First-principles data

NbAg (Cmme)
functional: SevenNet-l3i5 (machine-learned potential)
mean atomic volume: 18.1 A^3/atom

Cd3SeTe2 (#119)
functional: PBEsol
a: 4.507 Å
unit cell dimension c: 18.98 Å
crystallographic density Dx: 5.782 g/cm^3
average nearest-neighbor distance: 2.734 Å
d_min(Te–first shell): 2.796 Å
longest center-to-vertex distance in the Te coordination polyhedron: 2.798 Å

Ta2Nb2CN3 (#187), -0.8% biaxial strain in the (0001) plane
functional: PBE
out-of-plane strain normal to (0001): 0.784 %

HAuO2 (#31), on the lattice of HInO2
functional: r2SCAN
average nearest-neighbor distance: 1.388 Å
average nearest-neighbor distance at the 6-coordinate Au site: 2.210 Å

LiLu2ZnIn2 (P-6m2)
functional: PET-OMat-S (machine-learned potential)
formation energy from the elements: -0.34 eV/atom

BiYO2Te (#107), +2.4% uniaxial strain along [100]
functional: PBE+D3(BJ)
unit cell dimension c: 12.38 Å
crystallographic density Dx: 7.766 g/cm^3
average nearest-neighbor distance: 2.497 Å
d_min(Te–first shell): 3.392 Å
longest center-to-vertex distance in the Te coordination polyhedron: 4.293 Å
mean ε_trans: -0.648 %

dibismuth triselenide, atomically thin sheet
functional: HSE06@PBE
theoretical minimum direct energy gap: 1.742 eV

potassium cadmium phosphide KCd4P3 (#166)
functional: PET-OMat-S (machine-learned potential)
lowest optical-branch frequency at the BZ center (negative for an imaginary mode): 38.94 cm^-1

zinc-blende AlAs (F-43m), +1.5% biaxial strain in the (001) plane
functional: r2SCAN
mean atomic volume: 23.3 A^3/atom
measured: unstrained AlAs (F-43m): volume = 22.67 Å³/atom (diffraction)

Pt4PbBi2Sb (Pmm2)
functional: SevenNet-l3i5 (machine-learned potential)
formation energy from the elements: -0.32 eV/atom

scandium orthoaluminate (#12), +1.6% biaxial strain in the (001) plane, other dimensions held
functional: PBEsol
lowest optical-branch frequency at the BZ center (negative for an imaginary mode): 111.2 cm^-1
orientationally averaged electronic relative permittivity εr,∞: 3.814
orientationally averaged refractive index in the long-wavelength limit: 1.953

metallic silver (#166), +1.5% uniaxial strain along [1-100]
functional: PET-OMAD-S (machine-learned potential)
ΔE vs. the undeformed cell: 1.252 meV per atom
tension-positive uniaxial stress: 1.497 GPa